Compound & Symmetry & System & measured & Theory & Remark & Result \\
\hline
monoclinic ordered PtS$_{0.5}$Se$_{1.5}$ & No. 6 & - & - & optB88-vdW & - & D(E) averaged from about 0.2 eV below to about 0.2 eV above E$_F$ 0.113 states/eV per atom \\
orthorhombic ordered Sc$_{0.5}$In$_{0.5}$N & No. 59 & neutral Va$_\text{In}$ defect, 32-atom simulation cell, with respect to the elemental phases & - & GGA-PBE & doubtful & formation energy E$_f$ 4.31 eV \\
PbSb2O6-type CaSb2O6 & P-31m & (11-20) surface, 7.9 Å film & - & PET-MAD-S 1.6 (machine-learned potential) & - & surface energy 1.50 J/m2 \\
(11-20) hexagonal ordered ScTa$_{0.5}$Nb$_{0.5}$N$_2$ surface & No. 187 & 4.6 Å slab & - & GGA-PBE & - & mean nearest-neighbour distance 2.026 angstrom; film thickness (nucleus to nucleus) 3.091 angstrom; separation of the closest pair of atoms 1.934 angstrom \\
Ti3Al3Si2C4 & P3m1 & neutral Si vacancy (site 2 of 2), 48-atom cell, from the pure elements & - & PET-OMAD-S (machine-learned potential) & - & formation energy E$_f$ 1.16 eV \\
triclinic zinc metatitanate & No. 2 & Mg$_\text{Zn}$ defect, 1 of 6 replaced & - & MACE-MPA-0+D3(BJ) (machine-learned potential) & - & ΔE$_{sub}$ -3.10 eV \\
(110) orthorhombic SnHfS$_4$ surface & No. 74 & 7.8 Å slab & - & GGA-PBE & - & electron affinity χ 5.36 eV \\
tetragonal SnTiSrBaO$_6$ & No. 82 & - & - & SevenNet-l3i5 (machine-learned potential) & - & ΔH$_f$ -2.65 eV per atom \\
monoclinic ordered NiSi$_{0.25}$Ge$_{0.75}$ & No. 6 & - & - & PET-OMat-S (machine-learned potential) & - & ΔH$_f$ -0.33 eV per atom \\
rutile (titania) & - & - & volume 10.38 Å³/atom (diffraction) & PW91 & - & atomic volume 10.7 A^3/atom \\
Ti8C5 & R-3m & - & - & GGA-PBEsol & - & D(E) averaged from about 0.4 eV below to about 0.4 eV above E$_F$ 0.507 states/eV per atom \\
Al3P2As & P3m1 & (11-20) surface, 9.8 Å film & - & LDA & - & electron affinity χ 4.90 eV \\